First-principles data

Compound  Symmetry  Case  Method  Remark  ω_max(Γ) [cm^-1]  measured
NaZr2BiTe2  R-3m  at 4.5 GPa  PET-OMAD-S (machine-learned potential)  doubtful: it relaxed to a cell whose proportions differ from the given one's by over 8%; without LO-TO splitting  235  -
SrAl2O4  Pnma  -  DFT-PBEsol  without LO-TO splitting  749  -
cesium sodium palladium hydride (CsNaPdH2)  I4mm  -0.75% (001) biaxial strain  DFT-r2SCAN  without LO-TO splitting  1756  -
GaV2C MAX phase  -  under biaxial strain of +3% in the (0001) plane, other dimensions fixed  DFT-r2SCAN  without LO-TO splitting  653  -
SrBa2B2O6  R-3m  -  DFT-r2SCAN  without LO-TO splitting  1213  -
NbMo  Amm2  -  DFT-PBEsol  without LO-TO splitting  273  -
CsCl-type rhodium aluminide  -  uniaxial [110] strain of +2%, laterally clamped  vdW-DF-cx  without LO-TO splitting  292  -
Hf-Ti-Ru-Zn compound HfTiRuZn  I4/mmm  -  DFT-PBEsol  without LO-TO splitting  251  -
argutite (germanium oxide)  -  uniaxial [110] strain of +2%, laterally clamped  r2SCAN+D3(BJ)  without LO-TO splitting  842  unstrained GeO2 (rutile, P42/mnm): highest zone-centre phonon = 870 cm⁻¹ (single crystal, nonpolarized backscattering Raman)
Pt-Pd compound Pt3Pd2  P-3m1  -  SevenNet-l3i5 (machine-learned potential)  without LO-TO splitting  168  -
magnesium zinc oxide (Mg5Zn2O7)  I4/mmm  P = 10 GPa  DFT-PBEsol  without LO-TO splitting  692  -
rubidium gold sulfide (RbAu3S2)  P-3m1  -  SevenNet-0 (machine-learned potential)  without LO-TO splitting  331  -
sodium osmium fluoride (NaOsF6)  R-3m  -  SevenNet-l3i5 (machine-learned potential)  without LO-TO splitting  672  -
MoGaN2  P3m1  -  DFT-PBEsol  without LO-TO splitting  668  -
Hf-Ir-Cu compound HfIrCu  Cmcm  -  DFT-PBEsol  without LO-TO splitting  240  -
SiSn  P-6m2  P = 3 GPa  DFT-r2SCAN  without LO-TO splitting  465  -